{"formula": "Cd₅SSe₄", "sg": "R3m, no. 160", "case": "under biaxial strain of +3% in the (001) plane, other dimensions fixed", "xc": "GGA-PBE", "direction-averaged hole mass mh (harmonic mean) [m_e]": 0.169}
{"formula": "Sn₃Ge₂", "sg": "P4/mbm, no. 127", "case": "ε_[110] = +0.5%, uniaxial", "xc": "revTPSS", "average DOS within approximately ±0.2 eV of the Fermi level [states/eV per atom]": 0.479}
{"formula": "Ta₂O₅", "sg": "Cmmm, no. 65", "case": "ε_[100] = -1.5%, uniaxial", "expt.": "unstrained Ta2O5 (phase not stated): band gap = 4.0 eV (approximate)", "xc": "r²SCAN", "calculated VBM–CBM gap [eV]": 2.7}
{"formula": "Cr₂SeTe", "sg": "Amm2, no. 38", "case": "(100)-plane biaxial strain: -1.5%", "xc": "GGA-PBEsol", "a-axis lattice constant [Å]": 6.150, "unit cell dimension b [Å]": 3.823, "cell parameter along the c axis [Å]": 6.480, "density ρ [g/cm3]": 6.770, "mean NN distance [Å]": 2.619, "smallest first-neighbour distance of chromium [Å]": 2.577}
{"formula": "Zr₄HfCN₄", "sg": "R3m, no. 160", "xc": "GGA-PBEsol", "calculated VBM–CBM gap [eV]": 0.0}
{"formula": "LaVO₂S", "sg": "P4/mmm, no. 123", "xc": "r²SCAN", "remark": "doubtful", "largest atomic spin magnetic moment [μ_B]": 1.627}
{"formula": "WRuO₄", "sg": "Cmmm, no. 65", "case": "(010)-plane biaxial strain: +1%", "xc": "GGA-PBEsol", "longest Ru bond length in the first coordination shell [Å]": 2.034, "strain perpendicular to the (010) plane [%]": -0.385}
{"formula": "ScAlGa2N4", "sg": "Pm", "xc": "GGA-PBE", "bulk modulus [GPa]": 164}
{"formula": "NaLi₂CuTiSe₄", "sg": "P4̄2m, no. 111", "case": "(001)-plane biaxial strain: -2%", "xc": "HSE", "calculated minimum vertical band gap [eV]": 2.957}
{"formula": "MoSe₂", "case": "2D form, +1% in-plane biaxial strain", "xc": "r2SCAN+rVV10", "IP [eV]": 5.6}
{"formula": "KCu₂NbSe₄", "sg": "Ama2, no. 40", "expt.": "volume = 25.42 Å³/atom (diffraction)", "xc": "GGA-PBE", "mean atomic volume [Å³/atom]": 27}
{"formula": "Mg2SSe", "sg": "P3m1", "xc": "r²SCAN", "mean atomic volume [Å³/atom]": 24}
{"formula": "alpha-Ca", "case": "at 8 GPa", "xc": "GGA-PBE", "remark": "doubtful", "average DOS within approximately ±0.2 eV of the Fermi level [states/eV per atom]": 0.842}
{"formula": "Al₂B₂N₃P", "sg": "Pmm2, no. 25", "xc": "rev-vdW-DF2", "remark": "doubtful", "direction-averaged hole mass mh (harmonic mean) [m_e]": 0.969}
{"formula": "NiPdGeSi", "sg": "Pm", "xc": "PET-OMat-S (machine-learned potential)", "remark": "without LO-TO splitting", "top zone-centre optical mode [1/cm]": 364}
{"formula": "In₂Ga₂Se₃Te", "sg": "P3m1, no. 156", "case": "(0001)-plane biaxial strain: -0.8%", "xc": "PBE+D3(BJ)", "mean atomic volume [Å³/atom]": 28}